| Crystal | Space group | Case | experiment | Method | V/N [Å^3/atom] |
|---|---|---|---|---|---|
| C14 Laves phase Re2U | - | under uniaxial strain of +1% in the [0001] direction | unstrained Re2U (P63/mmc): volume 18.24 Å³/atom (diffraction) | MACE-MPA-0 (machine-learned potential) | 18.2 |
| bismuth monosulfide | P-3m1, no. 164 | - | - | DFT-LDA | 25.8 |
| Co2RuMgC | P4/mmm, no. 123 | (001)-plane biaxial strain: -1.5% | - | DFT (PBEsol) | 11.1 |
| NiBa4 | Pm-3m, no. 221 | - | - | r2SCAN meta-GGA | 50.8 |
| CuCoIrW | F-43m, no. 216 | at a pressure of 6 GPa | - | HSE06 hybrid DFT | 13.1 |
| KMoOsO6 | P312 | - | - | SCAN | 15.2 |
| CdZnRu4Y6 | P4/mmm, no. 123 | - | - | PET-MAD-S 1.6 (machine-learned potential) | 21.1 |
| WNb3Ta4 | P4/mmm, no. 123 | - | - | PET-MAD-S 1.6 (machine-learned potential) | 17.8 |
| LaN2 | Fm-3m, no. 225 | - | - | r2SCAN meta-GGA | 16.5 |
| Zn3HgS3Te | R3m, no. 160 | (0001)-plane biaxial strain: +0.8% | - | r2SCAN meta-GGA | 23.3 |
| RuAlTi | Pmma, no. 51 | - | - | DFT (PBEsol) | 14.8 |
| h-BN | P63/mmc | -2.4% uniaxial strain along [1-100] | unstrained BN (P63/mmc): volume 9.04 Å³/atom (diffraction) | GFN1-xTB (tight binding) | 9.1 |
| In2NiYb | Cmcm, no. 63 | under uniaxial strain of -2% in the [010] direction | unstrained In2NiYb (Cmcm): volume 21.08 Å³/atom (diffraction) | MACE-MPA-0 (machine-learned potential) | 21.3 |
| CdCu2GeTe4 | Ama2, no. 40 | - | - | DFT (PBEsol) | 28.1 |
| Co2RhIrHf4 | Amm2, no. 38 | - | - | r2SCAN meta-GGA | 16.8 |
| Ag6Cu | R-3m, no. 166 | at a pressure of 10 GPa | - | GFN1-xTB (tight binding) | 17.1 |
| Cr4Mo2NbZrC4 | I4mm, no. 107 | at a pressure of 5 GPa | - | r2SCAN meta-GGA | 11.3 |
| SnNbHf2 | Cmcm, no. 63 | - | - | HSE06 hybrid DFT | 20.5 |
| mercurous fluoride | I4/mmm, no. 139 | at a pressure of 0.5 GPa | HgF (I4/mmm) at ambient pressure: volume 18.25 Å³/atom (diffraction) | HSE06+D3 | 18.9 |
| K2HgSnS2Te2 | Fmm2 | - | - | PET-MAD-S 1.6 (machine-learned potential) | 37.5 |
| Co4Hf3Ge4 | Immm, no. 71 | - | - | SevenNet-l3i5 (machine-learned potential) | 14.9 |
| Ni2CoPb | F-43m | - | - | DFT (PBEsol) | 13.2 |
| Ni3Pt12Co | P4/mmm, no. 123 | - | - | DFT (PBEsol) | 14.0 |
| Sn4SSe2Te | R3m, no. 160 | - | - | DFT (PBEsol) | 26.7 |
| TiV2Mn | Fm-3m | - | - | HSE06 hybrid DFT | 12.8 |
| AgZrHf | P4/mmm, no. 123 | - | - | PET-MAD-S 1.6 (machine-learned potential) | 20.9 |
| Ta5CN4 | R-3m, no. 166 | - | - | DFT-LDA | 10.5 |
| InSc5N6 | P4/mmm, no. 123 | (001)-plane biaxial strain: -3% | - | PET-MAD-S 1.6 (machine-learned potential) | 11.0 |
| KFr3Br4 | Cmmm, no. 65 | under uniaxial strain of -3% in the [010] direction | - | DFT (PBEsol) | 44.9 |
| TaVPt2 | P4/mmm | - | - | PET-OMat-S (machine-learned potential) | 15.4 |
| rock-salt cadmium oxide | - | under uniaxial strain of -3% in the [001] direction | unstrained CdO (Fm-3m): volume 12.94 Å³/atom (diffraction) | DFT-LDA | 12.4 |
| TaBiSr2O6 | C2/m, no. 12 | - | - | DFT (PBEsol) | 14.7 |